Computed values

## BN3Zr4 in No. 221
r²SCAN results
electrical resistivity of a square nanowire 8 nm wide at 300 K (r2SCAN, with any SOC correction): 34.9 μΩ-cm
Drude relaxation time at 300 K (r2SCAN, with any spin-orbit correction): 7.3 fs
r2SCAN Ziman electron-phonon resistivity at 77 K, SOC-corrected where applicable: 2.11 μΩ-cm
r²SCAN intraband plasma frequency with spin-orbit coupling correction, if any: 5.38 eV
temperature coefficient of the phonon-limited resistivity at 300 K (r2SCAN, with any spin-orbit correction): 0.441 % per K
resistivity anisotropy ρ_max/ρ_min: 1.00

## CoCuGe2Mn in No. 156
r²SCAN results
maximum local magnetic moment: 3.54 μ_B
magnetization: 0.00 T
absolute spin polarisation at the Fermi level: 0.00 %
energetic preference for ferromagnetism over the lowest-lying alternative ordering: -35 meV per magnetic atom

## F6LiNiRh in No. 102
r2SCAN+U results
remark: without scattering by spins
lattice thermal conductivity along the a axis at 300 K from the Boltzmann transport equation with r2SCAN+U: 6.63 W/mK
κ_lat,b (300 K, BTE, r²SCAN+U): 6.63 W/mK
c-axis lattice thermal conductivity at 300 K from the Boltzmann transport equation with r2SCAN+U: 7.78 W/mK
lattice thermal conductivity along the most conductive direction at 300 K (BTE, r2SCAN+U): 7.78 W/mK
average κL at 300 K without isotope scattering (r2SCAN+U, phonon BTE): 7.05 W/mK

## BaMgF4 in Cmc21
an optimally tuned hybrid (PBE-based) results
tuned short-range Fock exchange fraction α: 45.7 %
Wannier spread Ω of the orbital used for tuning: 0.79 Å²

## V3N2 in R-3c
linear response in r2SCAN results
electron-phonon interaction constant λ: 0.72

## BaMn2O8P2 in No. 148
r2SCAN+U results
magnetization M: 0.00 Bohr magnetons per atom

## Cu2Ga7Rh in No. 128, compare: mixture
RPBE results
volume V from the Hammer–Hansen–Nørskov functional (RPBE): 16.50 Å3/atom
RPBE enthalpy of formation ΔHf at 0 K: -0.207 eV atom⁻¹

## As2FeO6 in No. 162
r2SCAN+U results
D_calc: 5.47 g/cm^3
formation energy ΔEcp relative to the most competing phases: -22 meV atom⁻¹

## Ge3O8Zn2 in No. 212
r2SCAN0 results
calculated lowest direct bandgap: 6.05 eV
D_calc: 5.83 g/cm^3
formation energy ΔEcp relative to the most competing phases: 9 meV atom⁻¹
experiment: density 5.72 g/cm³ (ordered spinel, X-ray density)

## CaGeO3 wollastonite in P-1, gap: HSE06, wavelength: 589, thickness: 500
r2SCAN with independent particles and HSE06's gap results
polarization-dependent absorption edge shift: 0.14 eV
optical absorption coefficient α at 589 nm: 0.00 per μm
photovoltaic efficiency limit for an absorber thickness of 500 nm: 0.0 %
ion-clamped dielectric constant within the independent-particle approximation (IPA): 2.85
Abbe number (νd): 51.2

## zircon-type O4ScV in No. 141
a calculation of effective masses (r2SCAN on HSE06's structure, without spin-orbit coupling) results
energy separation between the CBM and the opposite-spin conduction band edge: 0.00 eV
vertical energy gap from the conduction band edge to the next band up: 0.89 eV
closest approach in energy of the top valence band to the next lower band around the VBM: 0.17 eV
effective hole mass mh* along the direction of smallest mass: 3.06 m0
highest hole effective mass in any crystal direction: 6.13 m0
energy separation between the VBM and the opposite-spin valence band edge: 0.00 eV

## Al2GeN4Zn in No. 31, temperature: 300
r²SCAN results
lattice thermal conductivity along the most conductive direction at 300 K (BTE, r2SCAN): 77.98 W/mK
directionally averaged lattice thermal conductivity κl at 300 K for a monoisotopic composition (Peierls–Boltzmann equation, r2SCAN): 78.56 W/mK
Γ_4ph/Γ_total of heat-carrying phonons at 300 K (r2SCAN, BTE): 2.9 %
thermal-conductivity-weighted median phonon mean free path at 300 K from r2SCAN BTE calculations: 619.4 nm
κL along a at 300 K (BTE, r2SCAN): 76.88 W/mK
lattice contribution to the thermal conductivity along b at 300 K (Boltzmann transport, r2SCAN meta-GGA): 65.55 W/mK

## Sr3Zn3In2 in Cmcm
r²SCAN results
ρph(300 K) along the best-conducting direction (r2SCAN, SOC-corrected where applicable): 39.58 μΩ-cm

## AgF6LuRb2 in No. 87
HSE06 results
total (electronic + ionic) dielectric constant: 11.3

## Ag2BaGeS4 in No. 121
an independent-particle absorption spectrum (r2SCAN, shifted to HSE06's gap) results
calculated absorption onset offset E_onset − Eg: 1.20 eV
birefringence at 589 nm: 0.205
refractive index n (λ = 589 nm): 2.54

## FMgMnP in No. 129
r²SCAN results
magnetization M: 0.00 Bohr magnetons per atom

## rutile SnO2 in P42/mnm
r2SCANh results
remark: without LO-TO splitting
top zone-centre optical mode: 782 cm-1
experiment: highest zone-centre phonon 779.2 cm⁻¹ (rutile, powder, Raman)

## Li3AuTl2 in P4/mmm
r2SCAN, from the Fermi surface results
average plasma frequency ωp: 7.40 eV

## α-MnMoO4, temperature: 300
Boltzmann equation in PET-OMat, on a structure that the potential relaxed and DFT didn't results
mode-averaged relative phonon linewidth ⟨Γ/ω⟩ (MLFF + BTE, 300 K): 8.18 %

## Fe7Ni5 in Cmmm
r²SCAN results
hyperbolic bandwidth: 0.00 eV
metric chroma (C*): 2
CIELAB lightness: 82
CIE a*: -1
color coordinate b*: 2
minimum principal-axis plasma energy ħω_p,min: 6.24 eV

## Cu7Te4 in No. 164
Boltzmann equation in r2SCAN+rVV10 results
average frequency-normalised phonon broadening at 300 K from r2SCAN including dispersion interactions: 10.0 %

## Ag2GeHgS3Te in No. 1
r2SCANh results
remark: without LO-TO splitting
top zone-centre optical mode: 363 cm-1

## CuGeO3 in No. 14
r2SCAN+U, with HSE06's ε∞ results
wavenumber of the highest vibrational mode at the Brillouin zone center with TO–LO splitting: 826 cm-1
birefringence in the static limit: 0.697

## Pt3Bi2S2 in I213
r²SCAN results
D_calc: 11.56 g/cm^3
formation energy ΔEcp relative to the most competing phases: 51 meV atom⁻¹
cohesive energy (E_coh): 4.31 eV atom⁻¹
electronic DOS g(EF): 0.19 per eV per atom

## Sb4SeTe2 in No. 166
Meep, on r2SCAN+rVV10 results
wire-grid ER (248 nm): 14.8 dB
WGP transmittance T at λ = 248 nm: 44 %

## RbInTe2 in I4/mcm
Boltzmann equation in r2SCAN+rVV10 results
relative coherence contribution to the lattice thermal conductivity at 300 K (BTE, r2SCAN): 5.00 %
ratio of largest to smallest principal lattice thermal conductivity at 300 K from the phonon Boltzmann equation at the r²SCAN level: 2.33
minimum principal component of κph(300 K) from the BTE at the r²SCAN level: 1.01 W/mK
mean relative phonon linewidth at 300 K (BTE, r2SCAN): 2.10 %
direction-averaged lattice contribution to the thermal conductivity at 300 K from Boltzmann transport theory at the r2SCAN level: 1.45 W/mK

## Ba3Ga2Sb4 in No. 62
HSEsol results
magnetization M: 0.00 Bohr magnetons per atom

## ordered HgSn0.5Ge0.5As2 in No. 82, (121) facet
r2SCAN+rVV10 results
surface energy γ: 0.60 J m⁻²

## Mg4CdTe5 in I-4, (310) surface
r2SCAN+rVV10 results
surface energy γ: 0.53 J m⁻²

## BaK2SnTe4 in No. 121
r2SCAN+rVV10 results
E_f: -1.16 eV atom⁻¹

## MgHfN2 in I41/amd, (001) surface
r2SCAN+rVV10 results
surface energy γ: 1.63 J m⁻²

## CsNO3 in No. 59
r2SCAN's bands fitted to HSE06's (with spin-orbit coupling) results
HSE06 band gap of the underlying bands, including spin–orbit coupling: 5.21 eV